DFT results

Calculations on Sr2Sn3O8 (C2/m, #12) with r2SCAN yield a volume of 15 Å³/atom.
With r2SCAN, we obtain for SrZn3(CO3)4 (R32) a volume of 11 Å³/atom.
Calculations on Li2SeO4·H2O (P21, #4) with r2SCAN yield a volume of 11 Å³/atom. Measurements on it find a volume of 11.30 Å³/atom (293 K, diffraction).
With r2SCAN, we obtain for Sr3ScRhO6 (R-3c) a volume of 14 Å³/atom.